Simulation summary

Te (P3121), +4.5% shear strain between [0001] and [1-100] / GGA-PBEsol (remark: doubtful: it relaxed to a cell whose proportions differ from the given one's by over 8%; without LO-TO splitting) / highest-frequency Γ mode without LO–TO splitting: 131 cm-1; vs measured: unstrained Te (P3221): highest zone-centre phonon 142 cm⁻¹ (Raman)